DFT results

1. rhombohedral nickel monosulfide: derived from a Pourbaix diagram (r2SCAN, with tabulated energies of ions and oxides) highest energy above the Pourbaix hull per Ni atom at pH 14 for potentials from −0.2 to 0.2 V 0.51 eV